Simulation summary

MoCaBa2O6 (C2/m)
functional: HISS
volume: 14 Å³ per atom
expt.: MoCaBa2O6 (Fm-3m): volume = 14.71 Å³/atom (diffraction)

GaCuMg4 (I422), +3% biaxial strain parallel to (100)
functional: r2SCAN meta-GGA
volume: 19 Å³ per atom

Zn2CuMgO4 (Pmm2)
functional: r2SCAN-L
remark: doubtful: it includes the strain energy of another functional's geometry
energy of formation: -1.5 eV per atom

HfMoZrCN2 (Cmcm), at 4 GPa
functional: r2SCAN meta-GGA
calculated band gap: 0.0 eV

Y4NO3 (Pm-3m)
functional: AM05
energy of formation: -2.8 eV per atom

ordered PdSe0.75S1.25 (P3m1)
functional: rVV10
remark: without LO-TO splitting
top optical phonon: 291 cm⁻¹

Bi4Sb2S3 (P-3m1)
functional: GLLB-SC
remark: doubtful: the k-points may have missed a band edge, or a crossing of bands
calculated band gap: 1.0 eV

Li2CaBaP2 (P-3m1)
functional: DFT (PBEsol)
lowest optical phonon at the zone centre (negative if imaginary): 81.31 cm⁻¹

RuTa2 (P4/mmm)
functional: DFT (PBEsol)
remark: without LO-TO splitting
top optical phonon: 195 cm⁻¹

Ni2Ru3 (R-3m)
functional: MACE-MPA-0 (machine-learned potential)
shear modulus (Hill average): 124.2 GPa
Young's modulus (Hill average): 319.2 GPa
elastic constant C11: 468.5 GPa
elastic constant C12: 182.4 GPa
elastic constant C13: 133.2 GPa
elastic constant C33: 410.6 GPa

ordered Ge0.5Si2.5C (Amm2)
functional: DFT (PBEsol)
remark: without LO-TO splitting
top optical phonon: 643 cm⁻¹

Cs2KAlCl6 (Fm-3m)
functional: HSE06 hybrid DFT
calculated band gap: 6.0 eV

Ta2Si3C5 (P3m1)
functional: MS-B86bl
volume: 12 Å³ per atom

TiTaGe2 (P2/m)
functional: r2SCAN meta-GGA
mean distance from the Ta site to its 12 nearest neighbours: 2.887 Å

FeCl4 (Cmmm)
functional: r2SCANh
calculated band gap: 0.8 eV

NbW4Ta2 (R-3m)
functional: DFT (PBEsol)
calculated band gap: 0.0 eV

As4O2SeS3 (P1)
functional: rVV10
remark: doubtful: the cell and its end members may not have kept one structure
energy of mixing from As2OS2 and As2OSe2 in the P1 structure: 4.627 meV/atom

Ce4Mn4SiGe3 (I4mm)
functional: MACE-MPA-0 (machine-learned potential)
lowest optical phonon at the zone centre (negative if imaginary): 72.63 cm⁻¹

AlSrB2O6 (R-3), keeping the SrInB2O6 lattice
functional: HSE06 hybrid DFT
density of states within about 0.2 eV of the Fermi level: 0.293 states/eV per atom

Sn2Pb2Se2TeS (Cm), +0.8% [010] uniaxial strain
functional: r2SCAN meta-GGA
volume: 29 Å³ per atom

NbFr2OF5 (I4mm)
functional: DFT (PBEsol)
static permittivity: 8

Ni3MnS4 (P-43m), -0.75% biaxial strain parallel to (110)
functional: DFT-LDA
density of states within about 0.2 eV of the Fermi level: 0.502 states/eV per atom

Li4CaP2 (R-3m)
functional: r2SCAN meta-GGA
hole mass (harmonic mean over directions): 0.448 m_e

ordered TaW0.5Mo0.5 (P4/mmm)
functional: OFR2
calculated band gap: 0.0 eV